Formula & Symmetry & System & observed & Theory & Remark & Result \\
\hline
PbSe & Cmcm & nanosheet, 4-layer & bulk PbSe (halite, Fm-3m): band gap 0.27 eV & PBE0@PBE & - & theoretical band gap 1.97 eV \\
Ta5NbN6 & P-6 & neutral Ta vacancy (site 2 of 4), 36-atom cell & - & DFT (PBEsol) & - & density of electronic states g(E) within roughly 0.4 eV on either side of the Fermi level 0.199 states/eV per atom \\
M'-LuTaO4 & P2/c & (010) surface, 5.4 Å film & - & r2SCAN meta-GGA & - & IP 8.09 eV \\
Fe2CoNi3O8 & R-3m & - & - & rSCAN & - & maximum spin magnetic moment on a single atom 3.971 μB \\
AgBr$_{2}$Cl$_{3}$Na$_{4}$ & Immm & - & - & r2SCAN meta-GGA & - & ⟨ε$_{∞}$⟩ 2.890; directionally averaged long-wavelength refractive index 1.700 \\
HfZrO4 & P21 & Cu substituting for Zr, 1 in 4 & - & DFT (PBEsol) & - & total magnetic moment per cell 1 μB; maximum spin magnetic moment on a single atom 0.355 μB \\
Si$_{2}$Sn & I-4m2 & Bi substituting for Sn, 1 of 10 replaced & - & r2SCAN meta-GGA & - & theoretical maximum bandgap in the neighbourhood of the Fermi energy 0.416 eV; theoretical HOMO-LUMO energy gap ΔE$_{HL}$ 0.000 eV \\
Ir$_{2}$Sr & Fd-3m & Au substituting for Ir, 1 of 16 replaced & - & DFT (PBE) & doubtful & density of electronic states g(E) within roughly 0.4 eV on either side of the Fermi level 0.885 states/eV per atom \\
rock-salt PbTe & Fm-3m & - & band gap 0.31 eV (cubic, 298 K) & HSE06@PBE & - & theoretical band gap 1.14 eV \\
GeO$_{4}$Sn & C2 & - & - & HSE03 & - & theoretical band gap 3.89 eV \\
Fe$_{4}$NaSb$_{12}$ skutterudite & - & - & ordered moment 0.25 μB (for Fe) & optB86b-vdW & - & density of electronic states g(E) within roughly 0.4 eV on either side of the Fermi level 0.727 states/eV per atom; spin polarization around the Fermi energy -55.22 %; maximum spin magnetic moment on a single atom 0.750 μB \\
C$_{4}$Hf$_{3}$Ti & Pm-3m & B substituting for C (next to 4 Hf and 2 Ti), 1 of 16 replaced & - & r2SCAN meta-GGA & - & density of electronic states g(E) within roughly 0.4 eV on either side of the Fermi level 0.151 states/eV per atom \\
chalcopyrite AgAlS$_{2}$ & - & Co substituting for Ag, 1 of 8 replaced & undoped AgAlS2 (chalcopyrite, I-42d): band gap 3.13 eV & LDA+U & doubtful & theoretical maximum bandgap in the neighbourhood of the Fermi energy 1.254 eV \\
BrCl$_{3}$Cs$_{2}$I$_{2}$Pb$_{2}$ & Pmmm & - & - & DFT (PBEsol) & - & V/N 40.8 A^3/atom \\
rock-salt CV & Fm-3m & (001) face, slab thickness = 12.3 Å & CV (Fm-3m): mean surface energy 1.35 J/m² & AM05 & doubtful: it includes the strain energy of another functional's geometry & γ$_{surf}$ 1.42 J m-2 \\
HfO$_{4}$Ti & Pc & - & - & MACE-MPA-0+D3(BJ) (machine-learned potential) & - & V/N 10.9 A^3/atom \\